Calculated properties

| Compound | Symmetry | Case | Method | Remark | Result | lab value |
|---|---|---|---|---|---|---|
| BaZnSbH | P3m1, no. 156 | - | r2SCAN with independent particles and r2SCAN's gap, at long wavelengths | - | zero-frequency birefringence at the independent-particle level 0.464; long-wavelength refractive index (IPA) 3.21 | - |
| wurtzite BeS | - | - | r²SCAN | - | volume per atom 14.4 Å3/atom | - |
| LaRh2P2 | P4/nmm, no. 129 | - | PBEsol with the coupling to phonons | - | Sommerfeld constant γ 11.86 mJ/(mol K²) | - |
| pre-perovskite PbTiO3 | I4/m | - | HSE | - | volume per atom 14.8 Å3/atom | volume 14.65 Å³/atom (293 K, diffraction) |
| Na5VS4Cl2 | Amm2 | - | r2SCAN+rVV10 | - | heat of formation -1.49 eV/atom | - |
| ordered K2Se0.5S0.5 | P4/mmm, no. 123 | - | r²SCAN | - | calculated energy gap 2.62 eV | - |
| TiCu4Au | F-43m | - | r²SCAN | - | net spin moment 0.00 μB per atom | - |
| Sr9In5 | P4/mmm, no. 123 | wavelength: 555, thickness: 10 | PBEsol, for the best-conducting or the mean polarisation | - | lowest plasmon energy ħω_p (highest-conductivity or averaged polarization) 9.17 eV | - |
| Ca8Si17O36F12 | P2, no. 3 | - | r²SCAN | - | heat of formation -3.33 eV/atom | - |
| KAcO2 | R-3m, no. 166 | - | r²SCAN | - | theoretical density 6.14 g/cm^3; decomposition energy (negative if stable) -88 meV per atom; cohesive energy Ec 5.29 eV/atom | - |
| Sc2TeO6 | P-31m | - | HSE | - | calculated energy gap 3.80 eV | - |
| Ti5MoAu2 | P-4m2, no. 115 | - | r2SCAN+rVV10 | - | width of the photon-energy interval showing hyperbolic behaviour 0.00 eV; C* value in CIELAB colour space 6; L* value 83; red–green coordinate a* -1; colour coordinate b* 6; minimum principal-axis plasma energy ħω_p,min 2.30 eV | - |
| CsAsCl6 | P1, no. 1 | - | r2SCAN+rVV10 | - | volume per atom 29.3 Å3/atom | - |
| V2AlC MAX phase | P63/mmc | - | r²SCAN | - | r2SCAN resistivity of a square wire of width 8 nm at room temperature 22.0 μΩ·cm | - |
| Hf7O10F8 | Pc, no. 7 | - | HSE | - | high-frequency dielectric constant 3.10 | - |
| NdRu2Ir2B4 | P-4, no. 81 | wavelength: 633, thickness: 10 | r2SCAN+rVV10, for the best-conducting or the mean polarisation | above a zero of ε1 at 0.62 eV that is too damped to count | lowest plasmon energy ħω_p (highest-conductivity or averaged polarization) 19.55 eV | - |